Simulation summary

| crystal | symmetry | system | theory | remark | cell volume per atom [Å³/atom] | experiment |
|---|---|---|---|---|---|---|
| Au | Fm-3m | -3% uniaxial strain along [001] | r²SCAN | doubtful: the k-mesh, or the interpolation on it, may be too coarse | 17.5 | unstrained Au (Fm-3m): volume = 16.88 Å³/atom (293 K, diffraction) |
| SrTiPt2Al | I-4m2 | - | PET-MAD-S 1.6 (machine-learned potential) | - | 20.3 | - |
| orthorhombic strontium magnesium bismuth antimonide Sr₂Mg₄BiSb₃ | Amm2, #38 | - | Hartree-Fock | - | 32.8 | - |
| tetragonal In₂S₂Te | I4₁md, #109 | - | GGA-PBEsol | - | 31.1 | - |
| CsNaGe2F6 | Pm | - | r²SCAN | - | 23.2 | - |
| monoclinic Y-Cu-In compound Y₂Cu₃In | Cm, #8 | - | r²SCAN | - | 19.5 | - |
| monoclinic Na₂HOCl | P2₁/m, #11 | - | r²SCAN | - | 15.1 | - |
| InAl3As2Sb2 | R3m | -3% biaxial strain in the (0001) plane | GGA-PBEsol | - | 26.1 | - |